Calculated properties

formula	space group	system	method	remark	result	observed
monoclinic ordered Ta$_{0.6}$Nb$_{0.4}$C	C2/m	hafnium replacing tantalum (site 2 of 2), 16.7% Hf	revTPSS	-	density of states within about 0.4 eV of the Fermi level 0.328 states/eV per atom	-
tetragonal Zr$_2$Ga	I4/mcm	-	LDA	-	density of states within about 0.4 eV of the Fermi level 1.022 states/eV per atom	-
monoclinic ordered Hf$_{0.5}$Zr$_{0.25}$Ti$_{0.25}$N	P2/m	oxygen replacing nitrogen (next to 3 Hf, 2 Ti and 1 Zr), 12.5% O	SCAN	-	density of states within about 0.4 eV of the Fermi level 0.311 states/eV per atom	-
hexagonal InMnO$_3$	P6$_3$/mmc	-	PBEsol	not the ground state	density of states within about 0.4 eV of the Fermi level 0.170 states/eV per atom; largest spin moment on one atom 3.406 μB	InMnO3 (P63cm): ordered moment = 3.25 μB (for Mn, at 1.5 K, by neutron diffraction, on a powder)
trigonal Nb$_3$MoCrN$_5$	P3m1	-	PBEsol+SOC	-	density of states within about 0.4 eV of the Fermi level 0.420 states/eV per atom	-
Li3InGa	R3m	neutral Li vacancy (next to 3 Ga, 4 In and 7 Li), 35-atom cell	PBEsol	-	density of states within about 0.4 eV of the Fermi level 0.218 states/eV per atom	-
trigonal FePtNi	P3m1	copper replacing platinum, 25% Cu	PBEsol	-	density of states within about 0.4 eV of the Fermi level 0.967 states/eV per atom; spin polarisation near the Fermi level -47.30 %; net spin moment of the cell 13.93 μB; largest spin moment on one atom 2.711 μB	-
cubic V$_6$GaSi	Pm$\bar{3}$	germanium replacing gallium, 1 in 4	SCAN	doubtful	density of states within about 0.4 eV of the Fermi level 1.177 states/eV per atom	-
W3ReS8	Pmm2	-	PBE+D3(BJ)	-	density of states within about 0.4 eV of the Fermi level 0.223 states/eV per atom	-
hexagonal Ti$_5$Ga$_3$	P6$_3$/mcm	zinc replacing gallium, 16.7% Zn	PBE	-	density of states within about 0.4 eV of the Fermi level 1.069 states/eV per atom	-
Pt2CuAl	P4/mmm	Pb substituting for Al, 1 in 8	optB88-vdW	-	density of states within about 0.4 eV of the Fermi level 0.214 states/eV per atom	-
HfPtSe3Te	Pm	I substituting for Se (site 1 of 3), 16.7% I	r²SCAN+rVV10	-	density of states within about 0.4 eV of the Fermi level 0.401 states/eV per atom	-
monoclinic Ni$_2$PSbS$_2$	P2$_1$	-	revTPSS	-	density of states within about 0.4 eV of the Fermi level 0.498 states/eV per atom	-
rhombohedral Ta$_3$WMo$_3$	R3m	under -2.25% of biaxial strain in the (0001) plane	rev-vdW-DF2	-	density of states within about 0.4 eV of the Fermi level 0.486 states/eV per atom	-
1T-NiTe2	P-3m1	-	LAK	-	density of states within about 0.4 eV of the Fermi level 0.468 states/eV per atom	-
triclinic Si$_3$C	P$\bar{1}$	-	GFN1-xTB (tight binding)	-	density of states within about 0.4 eV of the Fermi level 0.133 states/eV per atom	-
trigonal Ru$_2$Rh$_3$Co$_3$	P3m1	zinc replacing rhodium (site 1 of 3), 8.33% Zn	LDA	-	density of states within about 0.4 eV of the Fermi level 1.304 states/eV per atom; spin polarisation near the Fermi level -13.22 %; net spin moment of the cell 20 μB; largest spin moment on one atom 1.574 μB	-
W2MoVS8	Pmm2	Sb substituting for W (site 1 of 2), 1 in 4	PBE+D3(BJ)	-	density of states within about 0.4 eV of the Fermi level 0.371 states/eV per atom	-
ullmannite-type NiSbSe	-	neutral nickel antisite on the selenium site, 24-atom cell	r2SCAN	-	density of states within about 0.4 eV of the Fermi level 0.523 states/eV per atom	-
trigonal AuCuSnBi	P3m1	neutral gold vacancy, 36-atom cell	AM05	-	density of states within about 0.4 eV of the Fermi level 0.403 states/eV per atom	-
orthorhombic Hf$_2$CSi	Pmn2$_1$	bismuth replacing silicon, 1 in 8	rev-vdW-DF2	-	density of states within about 0.4 eV of the Fermi level 0.448 states/eV per atom	-
hcp cobalt	-	substitutional silver, under -1.2% of biaxial strain in the (0001) plane, 6.25% Ag	LDA	-	density of states within about 0.4 eV of the Fermi level 1.073 states/eV per atom; spin polarisation near the Fermi level -38.02 %; net spin moment of the cell 22.93 μB; largest spin moment on one atom 1.576 μB	-
Ta2WMoP4	Cm	-	PBEsol	-	density of states within about 0.4 eV of the Fermi level 0.401 states/eV per atom	-
tetragonal Sr$_2$NbTiO$_6$	P4/mmm	-	PBE	-	density of states within about 0.4 eV of the Fermi level 0.211 states/eV per atom	-